Compound & Space group & Case & experiment & Functional & Remark & Result \\
\hline
Si3C2Ge & P3m1 & at 8 GPa & - & DFT-PBEsol & - & N(E) within ~0.2 eV of E$_{F}$ 0.230 states/eV per atom \\
TiS$_{2}$ & P$\bar{3}$m1, #164 & uniaxial strain ε = +1.5% along [11$\bar{2}$0] & unstrained TiS2 (P-3m1): volume 18.96 Å³/atom (diffraction) & PBE+D3(BJ) & - & mean atomic volume 18.1 Å³ per atom \\
BiAsTe2 & P3m1 & - & - & r²SCAN+rVV10 & - & computed band-gap energy 0.00 eV \\
Sr4ZrMn3O12 & Cmmm & - & - & PBE+U & - & magnetic moment per atom 0.18 Bohr magnetons per atom \\
Pb6SSe2Te3 & C2/m & +1.2% biaxial strain in the (001) plane & - & GFN1-xTB (tight binding) & - & strain energy 2.024 meV atom⁻¹; average in-plane stress (tensile positive) 0.993 GPa \\
Ta$_{6}$AlSiC$_{4}$ & P$\bar{6}$m2, #187 & - & - & PW91 & doubtful: it includes the strain energy of another functional's geometry & E$_{form}$ -0.60 eV per atom \\
Bi4Se3Te3 & P2/m & - & - & PBE+D3(BJ) & - & computed direct gap E$_{g}$,dir 0.170 eV \\
ScCu$_{3}$In$_{2}$O$_{6}$ & C2/m, #12 & - & - & DFT-PBEsol & - & lattice parameter a 5.684 Å; b lattice parameter 9.848 Å; unit-cell parameter c 6.039 Å; mass per unit volume 5.806 g/cc; average nearest-neighbor distance 1.907 Å; cell angle beta (conventional cell) 108.2 ° \\
NiAuSn$_{6}$Bi$_{2}$ & P2, #3 & - & - & DFT (LDA) & - & mean atomic volume 24.2 Å³ per atom \\
WTaAl2 & P3m1 & - & - & DFT-PBE & - & computed band-gap energy 0.00 eV \\
CaMnSnO4 & Imma & +3% uniaxial strain along [100], other dimensions held & - & MACE-MPA-0 (machine-learned potential) & - & strain energy 7.394 meV atom⁻¹; σ$_{uniaxial}$ (tensile > 0) 5.476 GPa \\
Ge$_{2}$SbPTe$_{5}$ & P3m1, #156 & - & - & rSCAN & doubtful: it includes the strain energy of another functional's geometry & E$_{form}$ 0.04 eV per atom \\
Cs$_{2}$Na$_{2}$OBr$_{2}$ & I4/mmm, #139 & - & - & PBE+D3(BJ) & - & conduction-band effective mass 0.40 m0 \\
Cd4TeS3 & P-43m & +0.8% uniaxial strain along [111] & - & PBE+D3(BJ) & - & reciprocal of the direction-averaged inverse hole effective mass 0.233 m0 \\
Hf$_{2}$ZrTiO$_{8}$ & P$\bar{4}$2m, #111 & uniaxial strain ε = +0.8% along [100] & - & DFT-PBE & - & mean atomic volume 11.0 Å³ per atom \\
HgCdTe$_{2}$ & P$\bar{4}$m2, #115 & - & - & Stillinger-Weber (force field) & - & mean atomic volume 33.8 Å³ per atom \\
Ni2Al & P-3m1 & +4.5% uniaxial strain along [11-20] & - & AM05 & - & N(E) within ~0.2 eV of E$_{F}$ 0.521 states/eV per atom \\
TiPdSi2 & Pmc21 & - & - & DFT-r2SCAN & - & N(E) within ~0.2 eV of E$_{F}$ 0.382 states/eV per atom \\
Ru$_{2}$CoNiSi$_{8}$ & R3m, #160 & - & - & DFT (LDA) & doubtful: it includes the strain energy of another functional's geometry & E$_{form}$ -0.44 eV per atom \\
In$_{2}$GaAlS$_{6}$ & P$\bar{6}$m2, #187 & - & - & MACE-MPA-0 (machine-learned potential) & - & G$_{VRH}$ 30.60 GPa; Young's modulus (Voigt–Reuss–Hill average) 81.64 GPa; stiffness matrix element C11 119.6 GPa; stiffness matrix element C12 80.50 GPa; stiffness matrix element C13 47.06 GPa; stiffness matrix element C33 149.8 GPa \\
Mo2 Nb1 Re1 S8 & Imm2, orthorhombic & ε_biax = -1.5% in the (010) plane & - & PBE+D3(BJ) & - & strain energy 7.391 meV atom⁻¹; average in-plane stress (tensile positive) -4.417 GPa \\
GeTiO4 & I41md & on the lattice of GeSiO4 & - & DFT-PBE & - & average nearest-neighbor distance 1.843 Å; mean Ti-site bond distance (CN = 6) 1.886 Å \\
IrMoO$_{5}$ & Amm2, #38 & ε$_{biax}$ = +3.6% in the (001) plane, all other strains zero & - & DFT-PBEsol & - & N(E) within ~0.2 eV of E$_{F}$ 0.332 states/eV per atom; strain energy 53.91 meV atom⁻¹; average in-plane stress (tensile positive) 17.46 GPa \\
SnSi$_{3}$CGe$_{3}$ & Cm, #8 & - & - & HSE06@PBE & doubtful: the step to a band edge, which was taken from another method's bands, may not hold here & computed band-gap energy 0.42 eV \\
BiOI & - & two-dimensional crystal & - & DFT-PBE & - & electron affinity (EA) 4.82 eV \\
Mg6SeTe5 & P3m1 & - & - & MACE-MPA-0 (machine-learned potential) & - & incompressibility 39 GPa \\
Ge$_{7}$SiC$_{8}$ & P3m1, #156 & - & - & rev-vdW-DF2 & - & lattice parameter a 2.989 Å; unit-cell parameter c 26.69 Å; mass per unit volume 5.085 g/cc; average nearest-neighbor distance 1.891 Å; min. Si–1NN distance 1.834 Å; largest Si–ligand distance in the first coordination shell 1.910 Å \\
MnBi$_{2}$Te$_{4}$ & - & two-dimensional crystal, -0.8% equibiaxial in-plane strain & - & DFT-HSE06 & - & magnetic moment per atom 0.71 Bohr magnetons per atom \\
Ga2BiAlO6 & Cm & - & - & DFT-PBEsol & - & conduction-band effective mass 0.81 m0 \\
La$_{2}$TiInO$_{6}$ & R$\bar{3}$, #148 & - & - & SevenNet-l3i5 (machine-learned potential) & without LO-TO splitting & highest Γ-point phonon frequency 473 cm-1 \\
YSc$_{2}$InN$_{4}$ & I4/mmm, #139 & uniaxial strain ε = +1.5% along [100] & - & DFT-PBE & - & computed band-gap energy 0.65 eV \\
rock-salt RbH & - & - & - & DFT-PBEsol & - & conduction-band effective mass 0.46 m0 \\